{"compound": "CePbSc2O6", "space_group": "R32", "method": "SevenNet-0 (machine-learned potential)", "volume [Å³ per atom]": 13.5}
{"compound": "monoclinic H2CdO2", "system": "+2% uniaxial strain along [100]", "method": "DFT-PBEsol", "volume [Å³ per atom]": 9.9, "experiment": "unstrained H2CdO2 (Cm): volume 9.85 Å³/atom (diffraction)"}
{"compound": "cubic strontium tin oxide", "space_group": "No. 221", "system": "at 5 GPa", "method": "r2SCAN+SOC", "volume [Å³ per atom]": 13.0, "experiment": "SrSnO3 (Pnma) at ambient pressure: volume 13.07 Å³/atom (diffraction)"}
{"compound": "LaYRh6Sn4", "space_group": "P6/mmm", "method": "DFT-PBE", "volume [Å³ per atom]": 20.1}
{"compound": "monoclinic indium gallium antimonide In3Ga2Sb5", "space_group": "No. 8", "system": "-1.2% uniaxial strain along [100]", "method": "PET-MAD-S 1.6+D3(BJ) (machine-learned potential)", "volume [Å³ per atom]": 31.7}
{"compound": "WCr2B3", "space_group": "C2/m", "method": "DFT-PBEsol", "volume [Å³ per atom]": 9.0}
{"compound": "monoclinic gallium aluminum nitride Ga5AlN6", "space_group": "No. 8", "system": "-3% biaxial strain in the (001) plane", "method": "DFT-PBE", "volume [Å³ per atom]": 11.1}
{"compound": "monoclinic Er2Cr2Al intermetallic", "space_group": "No. 15", "method": "DFT-PBE", "volume [Å³ per atom]": 21.1}